SevenNet-0+D3(BJ) (machine-learned potential) run on Bi2InSbS2Te4 (space group Pm), sheet, 1 layer finished: energy of cleavage = 0.41 J m-2
PET-MAD-S 1.6 (machine-learned potential) run on Ga5AlPN2As3 (space group Pm, no. 6) finished: average volume per atom = 18.1 A^3/atom
DFT (r2SCAN) run on Si finished: average volume per atom = 20.1 A^3/atom [measured: volume 20.02 Å³/atom (298 K, diffraction)]
DFT (PBE) run on BePdF6 (space group R-3), (11-20) surface, 4.8 Å film finished: calculated band gap = 0.68 eV
hybrid DFT (HSE06) run on CdHgSSe (space group P3m1, no. 156), (11-20) face, 6.3 Å film finished: calculated minimum direct band gap = 2.439 eV
DFT (PBE) run on TiPt8 (space group I4/mmm, no. 139), (001) face, 5.9 Å film finished: mean nearest-neighbour distance = 2.702 Å, extent of the slab's atomic coordinates along the surface normal = 3.945 Å, minimum atomic pair distance r_min = 2.657 Å
DFT (PBEsol) run on LaYSc2O6 (space group I-42m) finished: mass per unit volume = 5.471 g/cm³, mean nearest-neighbour distance = 2.117 Å, a-axis lattice constant = 5.597 Å, lattice parameter c = 8.017 Å, average bond length from Sc to its 6 closest atoms = 2.057 Å
DFT (PBEsol) run on LaPt2Si2 (space group Cmme, no. 67), silicon-site indium (InSi) (5-fold site), 1 in 12 finished: a-axis lattice constant = 6.077 Å, b lattice parameter = 6.170 Å, lattice parameter c = 9.772 Å, doped-site bond distance d_avg, averaged over the 5 nearest neighbours = 2.707 Å, volume change per atom = 2.387 %
DFT (PBEsol) run on Ti2N2O (space group Cmc21), (010) surface, 12.0 Å film finished: electron affinity χ = 2.64 eV
DFT (PBE) run on BaSrAl8 (space group C2/m) finished: a-axis lattice constant = 6.387 Å, b lattice parameter = 11.29 Å, lattice parameter c = 6.385 Å
DFT (PBEsol) run on ScGaAlN3 (space group Imm2, no. 44), (010) face, 8.7 Å film finished: electron affinity χ = 2.67 eV
DFT (PBEsol) run on CoNiB2 (space group Pmn21), (100) surface, 8.9 Å film finished: electron work function = 5.36 eV